- B2 RhAl [Pm-3m]: LDA second-order elastic constant C44 118.9 GPa, ν (Hill average) 0.305, v_L (polycrystal) 6.514 km s⁻¹, isotropic aggregate V_S 3.449 km s⁻¹, θ_D from the mean sound velocity 488.9 K
- ZrTiWSi₆ [P2, monoclinic], -0.75% biaxial strain in the (001) plane: GGA-PBEsol atomic volume 14.2 Å3/atom
- h-TiAl₂, -1.2% biaxial strain in the (001) plane: r²SCAN atomic volume 15.5 Å3/atom [lab value: unstrained TiAl2 (Cmmm): volume 16.09 Å³/atom (diffraction)]
- CoCdSn4 [I4/mcm]: GGA-PBE atomic volume 23.0 Å3/atom
- W2MoN3 [R3], +1.6% biaxial strain in the (0001) plane, other dimensions held: GGA-PBEsol average nearest-neighbor distance 1.995 angstrom, min. W–1NN distance 1.989 angstrom, maximum first-shell bond length around tungsten 2.081 angstrom
- Ga₃P₂As [P3m1, trigonal]: GFN1-xTB (tight binding) (remark: without LO-TO splitting) highest-frequency Γ mode without LO–TO splitting 328 1/cm
- PdFe₂Co [P3m1, trigonal]: GGA-PBEsol c-axis Drude plasma frequency 4.375 eV, orientation-averaged ρλ product 8.135 10⁻¹⁶ Ω m², in-plane ρλ product 6.934 10⁻¹⁶ Ω m², ρ_0λ along c 12.44 10⁻¹⁶ Ω m²
- NbSe2, sheet, +0.5% biaxial strain in its plane: GGA-PBE minimum optical phonon frequency ω_min at the Γ point (imaginary modes negative) 123.3 1/cm
- CdSnSSe [P4/mmm, tetragonal], at 4 GPa: SCAN D(E) averaged from about 0.2 eV below to about 0.2 eV above E_F 0.159 states/eV per atom, average v_F 7.665 10⁵ m/s
- La₃Co₂ [R-3, rhombohedral]: LAK D(E) averaged from about 0.4 eV below to about 0.4 eV above E_F 0.986 states/eV per atom
- Al₄AsSb₃ [P-4m2, tetragonal]: r²SCAN theoretical minimum vertical band gap 1.257 eV
- CuPt-ordered Ga2PAs [R3m]: r2SCAN+D3(BJ) (remark: doubtful: it includes the strain energy of another functional's geometry) ΔE vs. P-4m2 order 1.548 meV per atom